First-principles data

Task: estimate the r2SCAN meta-GGA result for monoclinic Al6AsPS4 [C2/m, #12].
Answer: mean bond length between the Al site and its 6 nearest neighbours 2.580 angstrom

Q: What does r2SCAN+SOC give for orthorhombic HfTaW [Imma, #74]?
A: The formation enthalpy is -0.06 eV/atom.

Q: What does r2SCAN meta-GGA give for triclinic Ba2LaRuO6 [P-1, #2] (pressure: 16 GPa) (remark: not the ground state)?
A: The mean atomic volume is 14.2 Å³ per atom.
Experimentally, Ba2LaRuO6 (P-1) at ambient pressure has a volume of 15.59 Å³/atom (diffraction).

Task: estimate the r2SCAN meta-GGA result for CdGa4P4Se [R3m] (+1% uniaxial strain along [0001]) (remark: without LO-TO splitting).
Answer: ω_max(Γ) 370 1/cm

Task: estimate the r2SCAN meta-GGA result for K2PtSe2 [Immm] (+0.75% shear strain between [100] and [010]).
Answer: lowest optical phonon frequency at Γ (imaginary shown as negative) 65.39 1/cm, average ε∞ 5.505 and isotropically averaged refractive index n(λ → ∞) 2.346

Task: estimate the GGA-PBEsol result for BaY3Al8 [P3m1].
Answer: electron-phonon resistivity at 300 K 52.9 uOhm cm

Task: estimate the GGA-PBEsol result for cubic TiAgZn2 [Fm-3m, #225] (in the unit cell of ZrAgZn2).
Answer: lowest optical phonon frequency at Γ (imaginary shown as negative) 118.5 1/cm

Task: estimate the GGA-PBEsol result for tetragonal ordered Ga0.5Al0.5N [P4/mmm, #123] (uniaxially strained by -3% along [100]) (remark: without LO-TO splitting).
Answer: ω_max(Γ) 624 1/cm

Q: What does HISS+SOC give for tetragonal BaAgSi3 [I4mm, #107]?
A: The mean atomic volume is 20.7 Å³ per atom.

Q: What does HISS give for tetragonal Sc3Si2 [P4/mbm, #127]?
A: The mean atomic volume is 19.2 Å³ per atom.

Q: What does vdW-DF-C09 give for CaNiC2 [Amm2]?
A: The mean atomic volume is 12.3 Å³ per atom.

Q: What does r2SCAN+D3(BJ) give for monoclinic YClBr2 [C2/m, #12]?
A: The mean atomic volume is 33.8 Å³ per atom.

Q: What does DFT-LDA give for monoclinic CuAg2Al3O6 [C2/m, #12] (remark: doubtful)?
A: The hole effective mass mh* harmonically averaged over directions is 1.147 mₑ.

Task: estimate the PET-OMat-S (machine-learned potential) result for MoSi2-type Cr2Al (uniaxially strained by -1% along [100]) (remark: without LO-TO splitting).
Answer: ω_max(Γ) 373 1/cm

Q: What does r2SCAN meta-GGA give for Ti3NbC2N2 [P4mm] (on the lattice of Ti3VC2N2)?
A: The mean distance to the closest neighbouring atom is 2.086 angstrom and the mean bond length between the Nb site and its 6 nearest neighbours is 2.138 angstrom.

Q: What does r2SCAN meta-GGA give for hexagonal Hf4AuSiC2 [P-6m2, #187]?
A: The formation enthalpy is -0.85 eV/atom.

Task: estimate the GGA-PBEsol result for rhombohedral BaBiO3 (shear strain of +1.12% between the [1-100] and [0001] directions) (remark: doubtful: the cells may differ in a second way, such as a distortion that only some of them made, so their differences needn't come from the stated change).
Answer: lowest optical phonon frequency at Γ (imaginary shown as negative) 48.32 1/cm

Task: estimate the BEEF-vdW result for tetragonal MgBeSi2As4 [I-4, #82] (remark: without LO-TO splitting).
Answer: ω_max(Γ) 464 1/cm

Task: estimate the r2SCAN0 result for tetragonal Ca2HgP2 [I4/mmm, #139].
Answer: computed band gap 1.39 eV

Task: estimate the r2SCAN+SOC result for trigonal SrAl2SiSn [P3m1, #156].
Answer: electronic density of states near the Fermi level (within about 0.2 eV) 0.163 states/eV per atom

Q: What does DFT-LDA give for rhombohedral In4AsBi3 [R3m, #160]?
A: The mean atomic volume is 34.7 Å³ per atom.

Q: What does GAM give for Ta2W [P4/nmm]?
A: The electronic density of states near the Fermi level (within about 0.2 eV) is 0.891 states/eV per atom.

Task: estimate the HSEsol+SOC result for Zr4CdGa [I422] (+1% uniaxial strain along [110]).
Answer: electronic density of states near the Fermi level (within about 0.2 eV) 0.561 states/eV per atom, strain energy per atom 0.918 meV atom⁻¹ and uniaxial stress (+ tensile, − compressive) 1.408 GPa

Q: What does HSE06 hybrid DFT give for rhombohedral Ti2Ru3P2 [R3m, #160]?
A: The ρ_calc is 7.867 g/cm3, the mean distance to the closest neighbouring atom is 2.463 angstrom, the cell parameter a is 4.097 angstrom, the c is 20.08 angstrom and the average distance from the P site to its first coordination shell is 2.716 angstrom.